When KLi$_2$LaP$_2$ [P$\bar{3}$m1] is calculated with PET-OMat-S+D3(BJ) (machine-learned potential), the modulus of rigidity (Hill average) is 32.31 GPa, the Young's modulus (Voigt–Reuss–Hill average) is 76.42 GPa, the single-crystal elastic constant C11 is 104.2 GPa, the single-crystal elastic constant C12 is 14.58 GPa, the single-crystal elastic constant C13 is 20.52 GPa and the single-crystal elastic constant C33 is 54.65 GPa.

When Al$_2$BP$_3$ [I$\bar{4}$m2] (applied [001]–[110] shear of +6.75%) is calculated with PET-OMat-S (machine-learned potential), the average lattice thermal conductivity at 300 K is 35.53 W m⁻¹ K⁻¹, the κ$_L$ (⊥ c, 300 K) is 38.90 W m⁻¹ K⁻¹ and the orientation-averaged phonon thermal conductivity at 300 K for isotopically pure material is 35.77 W m⁻¹ K⁻¹.

We ran DFT-PBEsol on Ti$_2$Rh$_2$BiAs [P$\bar{4}$m2] and found that its Debye temperature from elastic constants is 306.5 K.

When BaMnGe [P4/nmm] (pressurized to 1 GPa) is calculated with DFT-PBEsol, the volume is 26.1 Å^3/atom. In the lab, BaMnGe (P4/nmm) at ambient pressure shows a volume of 26.93 Å³/atom (diffraction).

When Sc2HfTe4 [Cmmm] is calculated with DFT-r2SCAN, the lowest optical phonon frequency at Γ (imaginary shown as negative) is 38.54 cm^-1.

When Pd2Cu3In3 [P-62m] is calculated with SCAN, the density of states within about 0.2 eV of the Fermi energy is 0.201 states/eV per atom.

When K2PtS2 [Cmc21] is calculated with DFT-r2SCAN, the static dielectric constant is 8.2.

When Hf$_2$ZrRu$_3$Fe$_3$Si$_3$ [Imm2] is calculated with DFT-HSE06, the E$_{form}$ is -0.54 eV atom⁻¹.